Calculations on Ir1 Mg1 Ni1 Sc1 (F-43m, cubic) with GGA-PBEsol (remark: without LO-TO splitting) yield an ω_max(Γ) of 317 cm⁻¹.
With SevenNet-0 (machine-learned potential), we obtain for face-centered cubic Au (ε_biax = -3% in the (111) plane) a V/N of 18.1 Å³/atom. In the lab, unstrained Au (Fm-3m) shows a volume of 16.88 Å³/atom (293 K, diffraction).
Calculations on Ag1 Au1 Bi6 Sn4 (P1, triclinic) with HISS yield a theoretical bandgap of 0.00 eV.
With HISS, we obtain for D019 Fe3Sn (under +3.6% shear between [11-20] and [0001]) a DOS within ~0.2 eV of EF of 0.295 states/eV per atom, a spin polarisation of the electronic states near the Fermi level of -24.75 %, a maximum site-projected spin moment of 3.121 μ_B, an energy relative to the unstrained structure of -45.94 meV/atom and a shear stress τ of 2.498 GPa. In experiments on unstrained Fe3Sn (D0_19, P63/mmc), the ordered moment is 2.27 μB (for Fe, 77 K).
With r²SCAN, we obtain for C1 Hf2 N2 Zr1 (I4/mmm, tetragonal) a phonon resistivity ρph perpendicular to c at T = 300 K of 11.75 micro-ohm cm, a c-axis electron-phonon resistivity at 300 K of 24.67 micro-ohm cm, a λe-ph of 0.488 and a mean free path le of conduction electrons at 300 K of 8.483 nm.
With HSE, we obtain for cubic LaH2 (ε_biax = +2% in the (110) plane) a V/N of 15.5 Å³/atom. Measurements on unstrained LaH2 (Fm-3m) find a volume of 15.00 Å³/atom (diffraction).
With HSE06+D3(BJ), we obtain for TiPt2S2Se4 (Cm) (remark: doubtful: it includes the strain energy of another functional's geometry) a ΔEf of -0.74 eV/atom.
Calculations on Ba2AgO4 (I4/mmm) with SevenNet-l3i5 (machine-learned potential) yield a VRH shear modulus G of 35.79 GPa, an E_Hill of 92.74 GPa, a C11 of 141.5 GPa, a C12 of 51.65 GPa, a C13 of 43.48 GPa and a C33 of 122.7 GPa.
Calculations on Ga4 Mg1 P4 S1 (R3m, rhombohedral) with PET-MAD-S 1.6 (machine-learned potential) yield a B0 of 73 GPa.
With r²SCAN, we obtain for β-Sn (I41/amd, tetragonal) (+1% axial strain in the [100] direction) (remark: without LO-TO splitting) an ω_max(Γ) of 125 cm⁻¹. Measurements on unstrained Sn (β-Sn, I41/amd) find a highest zone-centre phonon of 132.5 cm⁻¹ (Γ5 mode, neutron scattering).
With GGA-PBEsol, we obtain for Mn4Rh4Bi3Sb (P-43m) a magnetic moment of 1.15 Bohr magnetons per atom.
With LDA, we obtain for In4Se5S (Cm) (-2.4% uniaxial strain along [010]) a V/N of 23.8 Å³/atom.
Calculations on Fe1 Ge1 Rh1 Ru1 (F-43m, cubic) with HSE12 yield a V/N of 13.3 Å³/atom.
Calculations on TaHfWMo (F-43m) with LDA yield a ΔEf of -0.05 eV/atom.
With HISS, we obtain for O6 Sr1 Ta2 (Pbam, orthorhombic) a Γ-point frequency of the computational cell's topmost phonon branch of 910.3 cm⁻¹.
With LDA, we obtain for P2 Sn1 Zn1 (P-4m2, tetragonal) a theoretical smallest valence-to-conduction band gap at the same k-point of 0.396 eV. In experiments on P2 Sn1 Zn1 (chalcopyrite, I-42d), the band gap is 1.45 eV.
Calculations on Mo1 Pt1 W2 (Pmmm, orthorhombic) with MACE-MPA-0 (machine-learned potential) yield a V/N of 15.8 Å³/atom.
With HSE, we obtain for GaAlN2 (P-4m2) (at 2.5 GPa) a theoretical smallest valence-to-conduction band gap at the same k-point of 4.176 eV.
Calculations on Nb3Ta (Fm-3m) with r²SCAN+SOC yield a V/N of 18.0 Å³/atom.
Calculations on Ba3 Bi2 Fe1 O9 (P-3m1, trigonal) with GGA-PBEsol yield a vt (polycrystal) of 2.840 km/s and a Debye temperature from elastic constants of 384.7 K.
Calculations on LiLa2CuO2Se2 (P-4m2) with DD-PBE0 yield a theoretical bandgap of 3.16 eV.
With GGA-PBEsol, we obtain for Y2SnTe4 (C2/m) (remark: doubtful) an orientationally averaged electronic relative permittivity εr,∞ of 13.43 and a long-wavelength index of refraction (isotropic average) of 3.664.
Calculations on ordered BeSiP0.5As1.5 (C2, monoclinic) with PET-OMat-S (machine-learned potential) yield a lowest q = 0 optical phonon frequency ν_opt (minus sign if imaginary) of 130.4 cm⁻¹.
With DD-PBE0, we obtain for Ag6 As1 P1 S8 (Pm, monoclinic) (-0.8% axial strain in the [100] direction) a theoretical smallest valence-to-conduction band gap at the same k-point of 1.778 eV.
With GGA-PBEsol, we obtain for S5 Se3 Sn3 Ta1 (Pm, monoclinic) (with the lattice vectors of VSn3S5Se3) a DOS within ~0.4 eV of EF of 0.196 states/eV per atom.
Calculations on Fe3 Ga1 Si2 (P6/mmm, hexagonal) (ε_biax = -1.6% in the (0001) plane) with HSE yield a V/N of 13.7 Å³/atom.
With GGA-PBEsol, we obtain for Y2PtAu (Fm-3m) a B0 of 109 GPa.
Calculations on ordered Sc0.6Al0.4N (R-3m, rhombohedral) (ε_biax = +3% in the (0001) plane) with SCAN0 yield a theoretical smallest valence-to-conduction band gap at the same k-point of 4.029 eV.
With rVV10, we obtain for Se8 Ta2 W1 Zr1 (P3m1, trigonal) a C33 of 51.74 GPa, a C44 of 6.53 GPa and a Poisson's ratio (Hill) of 0.304.
Calculations on Mg1 O3 Si1 (R32, rhombohedral) (pressurized to 4 GPa) with evGW0@r²SCAN yield a theoretical bandgap of 8.92 eV. In experiments on Mg1 O3 Si1 (enstatite, Pbca) at ambient pressure, the band gap is 8.8 eV (300 K, normal-incidence specular reflectance).
With r²SCAN+SOC, we obtain for Ag3 Al1 Ga1 Sr1 (P63/mmc, hexagonal) a ΔH_mix relative to SrAg3Ga2 (P6/mmm) and SrAg3Al2 (P6/mmm) of 4.907 meV/atom.
With GGA-PBEsol, we obtain for F6 Si1 Sr1 (Fm-3m, cubic) (with the lattice vectors of SrTiF6) a lowest q = 0 optical phonon frequency ν_opt (minus sign if imaginary) of 80.52 cm⁻¹, an orientationally averaged electronic relative permittivity εr,∞ of 1.743, a long-wavelength index of refraction (isotropic average) of 1.320 and a linear birefringence (e-ray index minus o-ray index) of 0.000.